Simulation summary

At the r2SCAN level, Al7AsO48Ta16 in Fmmm shows a site magnetic moment (max.) of 0.20 Bohr magnetons, a Js of 0.00 T and a FM stabilisation energy against the most favourable competing order of -8 meV per magnetic atom.
At the B3LYP level, Ba7O32RbW8 in P1 shows a site magnetic moment (max.) of 0.51 Bohr magnetons and a Js of 0.01 T.
At the r2SCAN level, BaCo2P2 in I4/mmm (remark: the magnetic order is undecided) shows a site magnetic moment (max.) of 0.56 Bohr magnetons, a Js of 0.14 T, a magnitude of the spin polarization at the Fermi level of 41 % and a FM stabilisation energy against the most favourable competing order of 1 meV per magnetic atom.
At the r2SCAN level, Gd7O16RhSc8 in C2/m (remark: the magnetic order is undecided) shows a site magnetic moment (max.) of 6.88 Bohr magnetons, a Js of 0.18 T, a magnitude of the spin polarization at the Fermi level of 32 % and a FM stabilisation energy against the most favourable competing order of -6 meV per magnetic atom.
At the r2SCAN+U level, MgFeGe2O6 in C2/c shows a site magnetic moment (max.) of 3.46 Bohr magnetons, a Js of 0.00 T and a FM stabilisation energy against the most favourable competing order of -2 meV per magnetic atom.
According to r2SCANh, Cu18O36Sc17Ti in P-3m1 (remark: the magnetic order is undecided) has a site magnetic moment (max.) of 0.71 Bohr magnetons and a Js of 0.01 T.
According to PBEsol, MnIn17Al18P36 in Pm (remark: the magnetic order is undecided) has a site magnetic moment (max.) of 3.31 Bohr magnetons, a Js of 0.03 T, a magnitude of the spin polarization at the Fermi level of 100 % and a FM stabilisation energy against the most favourable competing order of 2 meV per magnetic atom.
At the r2SCAN level, RuV3Zr2 in P63/mmc (remark: the magnetic order is undecided) shows a site magnetic moment (max.) of 0.39 Bohr magnetons, a Js of 0.00 T, a magnitude of the spin polarization at the Fermi level of 0.00 % and a FM stabilisation energy against the most favourable competing order of -1 meV per magnetic atom.
At the r2SCAN+U level, CoFe4O8Zn in F-43m shows a site magnetic moment (max.) of 4.01 Bohr magnetons, a Js of 1.31 T and a FM stabilisation energy against the most favourable competing order of -57 meV per magnetic atom. As measured, Co0.5Zn0.5Fe2O4 (alloy, Fd-3m) has a saturation moment per atom of 0.8286 μB (nanostructure, 4 K, VSM to 10 T).
According to r2SCAN, hexagonal Mn5Si3 in P63/mcm has a site magnetic moment (max.) of 3.26 Bohr magnetons, a Js of 1.62 T, a magnitude of the spin polarization at the Fermi level of 8 % and a FM stabilisation energy against the most favourable competing order of 89 meV per magnetic atom. In experiments on it, the ordered moment is 2.3 μB (for Mn, the largest of the sites' moments).
At the r2SCAN level, Al7Sr8 in P213 (remark: the magnetic order is undecided) shows a site magnetic moment (max.) of 0.08 Bohr magnetons, a Js of 0.06 T and a magnitude of the spin polarization at the Fermi level of 1 %.
According to r2SCAN, Rh16W7O44(ClO4) in Fmmm (remark: the magnetic order is undecided) has a site magnetic moment (max.) of 0.25 Bohr magnetons and a Js of 0.03 T.